Computed values

Experimentally, MnO3Yb (hexagonal manganite, P63cm) has an ordered moment of 3.41 μB (single crystal, for Mn, 13 K, single-crystal neutron diffraction). orthorhombic MnO3Yb (Pnma) was studied in r²SCAN+U (remark: the magnetic order is undecided), where its largest atomic moment equals 3.30 μB, its magnetisation equals 0.64 T, its size of the spin polarisation at Fermi level equals 100 % and its lead of parallel spins over the best other order equals -10 meV per magnetic atom.
Within r2SCAN, Fe6Si2B (P-62m) is found to have a largest atomic moment of 2.45 μB, a magnetisation of 1.61 T, a size of the spin polarisation at Fermi level of 47 % and a lead of parallel spins over the best other order of 61 meV per magnetic atom.